{"formula": "Mg2CdSe3", "sg": "#9", "case": "temperature: 300, mass of: Cd, mass: 24.3", "xc": "Boltzmann equation in r²SCAN+rVV10, with Cd's mass set to 24.3", "mean lattice thermal conductivity at 300 K by the Boltzmann equation in r2SCAN, with one element's mass changed [W/(m K)]": 12.37, "lattice thermal conductivity in its best direction at 300 K by the Boltzmann equation in r2SCAN, with one element's mass changed [W/(m K)]": 12.90, "lattice thermal conductivity in its worst direction at 300 K by the Boltzmann equation in r2SCAN, with one element's mass changed [W/(m K)]": 11.80, "ratio of the best direction's lattice thermal conductivity to the worst's at 300 K by the Boltzmann equation in r2SCAN, with one element's mass changed": 1.09, "mean lattice thermal conductivity with one isotope of each element at 300 K by the Boltzmann equation in r2SCAN, with one element's mass changed [W/(m K)]": 12.89, "mean width of the phonons, as a share of their frequency, at 300 K by the Boltzmann equation in r2SCAN, with one element's mass changed [%]": 0.90}
{"formula": "β-lithium phosphate", "sg": "#31", "xc": "r²SCAN", "net magnetic moment [μB per atom]": 0.00}
{"formula": "alpha-Bi2O2(SeO3)", "xc": "r²SCAN, static, by perturbation theory", "largest static d for like polarisations [pm/V]": 2.11, "powder-averaged static d [pm/V]": 1.25}
{"formula": "Ba2SrTeO6", "sg": "#148", "xc": "r²SCANh", "volume [Å³ per atom]": 15.8}
{"formula": "chalcopyrite magnesium germanium arsenide", "case": "bands: hse06, direction: fastest, kelvin: 300, field: 100, length: 50, height: 0.55", "xc": "ensemble Monte Carlo (on r²SCAN's valleys corrected by HSE06, with an input set by hand)", "remark": "with an input chosen by hand", "mean velocity of electrons over their first 50 nm at 100 kV/cm [10⁷ cm/s]": 3.93, "electron mobility along the field by Monte Carlo [cm²/(V s)]": 3600}
{"formula": "InAlN2", "sg": "Pmc21", "xc": "r²SCAN", "net magnetic moment [μB per atom]": 0.00}
{"formula": "UIrSi", "sg": "#62", "xc": "Meep, on r²SCAN", "contrast of the mask's dense lines [%]": 95.6, "mask's difference in best focus between two pitches [nm]": 6.6}
{"formula": "SrGa2B2O7", "sg": "Cmcm", "xc": "harmonic phonons in HSE06 (as a correction to r²SCAN's)", "root-mean-square displacement of O along one axis at 298 K by HSE06 [Å]": 0.102, "mean frequency of O's phonons by HSE06 [cm⁻¹]": 510}
{"formula": "Zn2PI", "sg": "#122", "xc": "HSE", "calculated band gap [eV]": 2.74}
{"formula": "(1 0 0)-oriented GeSiTe3 surface", "sg": "#14", "xc": "r²SCAN+D4", "surface energy [J/m²]": 0.13}
{"formula": "Zn2Sn2AsP3", "sg": "#5", "xc": "Boltzmann equation in r²SCAN", "share of the lattice thermal conductivity that is tunnelling between modes at 300 K by the Boltzmann equation in r2SCAN [%]": 0.26, "ratio of the best direction's lattice thermal conductivity to the worst's at 300 K by the Boltzmann equation in r2SCAN": 1.11, "lattice thermal conductivity in its worst direction at 300 K by the Boltzmann equation in r2SCAN [W/(m K)]": 25.01, "mean width of the phonons, as a share of their frequency, at 300 K by the Boltzmann equation in r2SCAN [%]": 0.61, "mean lattice thermal conductivity at 300 K by the Boltzmann equation in r2SCAN [W/(m K)]": 26.22, "experiment": "ZnSnP1.5As0.5 (alloy, I-42d): thermal conductivity 2.2 W/(m K) (300 K, flash thermal diffusivity)"}
{"formula": "CrSF", "sg": "#59", "xc": "r²SCAN+rVV10", "formation energy [eV per atom]": -1.85}